- tetragonal titanium vanadium oxide TiVO4 in I-4m2, no. 119, external pressure of 8 GPa: PBEsol length of lattice vector a 3.733 angstrom, length of lattice vector c 8.958 angstrom, theoretical density 4.332 g/cm^3, mean distance to the closest neighbouring atom 1.890 angstrom, shortest bond length from O to its first coordination sphere 1.884 angstrom, distance from O to its farthest first-shell neighbor 1.983 angstrom
- trigonal ordered MoS1.5Te0.5 in P3m1, no. 156: GW (G0W0@PBE) theoretical band gap 0.65 eV
- GaS, sheet, +0.8% uniaxial strain in its plane, at right angles to a shortest lattice vector: PET-OMat-S (machine-learned potential) (remark: without LO-TO splitting) highest-frequency Γ mode without LO–TO splitting 344 cm-1
- ScGe2TaO6 in Fm-3m: PBEsol formation energy from the elements -2.03 eV atom⁻¹
- trigonal gallium indium nitride Ga5InN6 in P3m1, no. 156, under biaxial strain of -0.5% in the (0001) plane: HSE06@PBE theoretical smallest direct gap 1.935 eV
- Ni4AlSi in P-6m2, on the lattice of Ni4InSi: PBE mean distance to the closest neighbouring atom 2.430 angstrom, average Al-site bond length (11 nearest neighbors) 2.592 angstrom
- trigonal intermetallic Ta2Ag in P-3m1, no. 164: PBE mean ρ_0 × λ over crystal directions 8.890 10⁻¹⁶ Ω m², resistivity–mean free path product in the basal plane 16.08 10⁻¹⁶ Ω m², bulk resistivity × MFP, c direction 4.693 10⁻¹⁶ Ω m², Poisson's ratio (Voigt–Reuss–Hill average) 0.373, longitudinal wave velocity of the polycrystalline aggregate 3.951 km s⁻¹, v_t (polycrystal) 1.780 km s⁻¹
- Cr3Si-type trimolybdenum silicide: PBE atomic volume 14.8 A^3/atom [observed: volume 14.61 Å³/atom (diffraction)]